Computed values

| Compound | Symmetry | System | measured | Theory | Remark | Result |
|---|---|---|---|---|---|---|
| ordered AlAs0.75Sb0.25 | Cm, No. 8 | at a (10-10) biaxial strain of +1.2%, indices referred to the ordered structure's axes | - | PBEsol | - | unit-cell edge length a 7.050 Å; cell parameter along the b axis 4.149 Å; unit-cell edge length c 13.78 Å |
| (11-20) Al2As2In3Sb3 surface | R3m, No. 160 | 8.9 Å slab | - | PBE | - | VBM depth below vacuum 4.85 eV |
| silver copper indium telluride (AgCuIn2Te4) | I-4, No. 82 | Pb(In) center (site 1 of 2), site fraction 1/8 | - | HSE06 | doubtful | total spin magnetic moment of the cell 1 μB |
| chromium selenide (Cr2Se3) | R-3, No. 148 | V(Cr)^{×} center (site 3 of 3), calculated in a cell of 30 atoms | - | PBEsol | - | average outward displacement of the defect's nearest neighbors -0.066 Å; displacement d_max of the most displaced host atom 0.197 Å |
| potassium bismuth tin sulfide (K2Bi2SnS6) | P-31m, No. 162 | - | - | LDA | doubtful | directional harmonic mean hole mass ⟨1/m_h*⟩⁻¹ 0.686 mₑ |
| MoSeTe | R3m, No. 160 | two-dimensional crystal, 1-layer | - | r2SCAN | doubtful: it includes the strain energy of another functional's geometry | E_form -0.47 eV per atom |
| magnesium cadmium zinc oxide (Mg2CdZnO4) | P4mm, No. 99 | Cu(Zn) center, site fraction 1/4 | - | r²SCANh | - | calculated HOMO-LUMO energy gap ΔE_HL 1.536 eV; total spin magnetic moment of the cell 1 μB; highest spin moment of any atom 0.659 μB |
| hafnium tungsten oxide (HfWO5) | Pmma, No. 51 | - | - | HSE06@PBE | - | calculated E_gap 1.85 eV |
| intermetallic IrCo4 | C2/m, No. 12 | - | - | SevenNet-l3i5 (machine-learned potential) | - | volume 11.7 A^3/atom |
| hafnium titanium nitride (HfTi2N3) | Immm, No. 71 | - | - | PBE | - | E_form -1.67 eV per atom |
| FeCl2 | R-3m | sheet, 3 layers | - | LDA | - | work function Φ 5.35 eV |
| IrPtGeSi | Pmn21 | (100) surface, 7.2 Å film | - | r2SCAN | - | density of states N(E) averaged over approximately E_F ± 0.2 eV 0.472 states/eV per atom |
| manganese tin chloride (MnSnCl6) | R3, No. 146 | - | - | SevenNet-0 (machine-learned potential) | doubtful: it includes the strain energy of another functional's geometry | E_form -1.09 eV per atom |
| (11-20) ordered MgS0.5Se0.5 surface | R3m, No. 160 | 18.2 Å slab | - | HSE06@PBE | - | calculated E_gap 3.90 eV |
| MgY | P-6m2 | neutral Y vacancy (next to 3 Mg and 9 Y), 24-atom cell, Mg-rich | - | PET-OMat-S (machine-learned potential) | - | formation enthalpy 1.25 eV |
| r-BN | - | two-dimensional crystal, 1-layer | BN (cubic, F-43m): electron affinity = -0.3 eV | HSE06@PBE | - | electron affinity (EA) 0.98 eV |
| indium gallium aluminum nitride (InGa2Al3N6) | P1, No. 1 | V(N)^{×} center (site 1 of 6), calculated in a cell of 24 atoms | - | HSE06 | doubtful: the k-mesh, or the interpolation on it, may be too coarse | calculated widest band gap in the vicinity of the Fermi level 1.868 eV; total spin magnetic moment of the cell 0.995 μB; highest spin moment of any atom 0.149 μB |
| aluminum carbide (Al4C3) | C2/m, No. 12 | V(C)^{×} center (6-fold site), Al-rich chemical potentials, 28 atoms per supercell, biaxial ε_∥ = +1.2% in (11-20) | - | PBE | - | formation enthalpy 2.18 eV |
| scheelite-type LuVO4 | I41/a | - | LuVO4 (I41/amd): volume = 12.80 Å³/atom (298 K, diffraction) | r2SCAN | - | volume 11.4 A^3/atom |
| intermetallic Mg6AlSn | P-6m2, No. 187 | Ag(Mg) center (site 2 of 2), site fraction 1/18 | - | LDA | doubtful: it includes the strain energy of another functional's geometry | substitution energy -0.09 eV |
| ordered GaSe0.5S0.5 | P-6m2, No. 187 | - | - | PBEsol+D3(BJ) | - | c44 18.05 GPa; Poisson's ratio (Voigt–Reuss–Hill average) 0.233 |
| wurtzite CdTe | P63mc | (10-10) surface, 4.0 Å film | CdTe (F-43m): ionisation energy = 5.7 eV | PBEsol | - | VBM depth below vacuum 5.34 eV |
| Mg6SSe2Te3 | Cm | - | - | PBE | - | directional harmonic mean hole mass ⟨1/m_h*⟩⁻¹ 0.585 mₑ |
| HfLaNaO6Zr | I-4, No. 82 | - | - | r2SCAN | doubtful | effective mass of electrons 1.27 mₑ |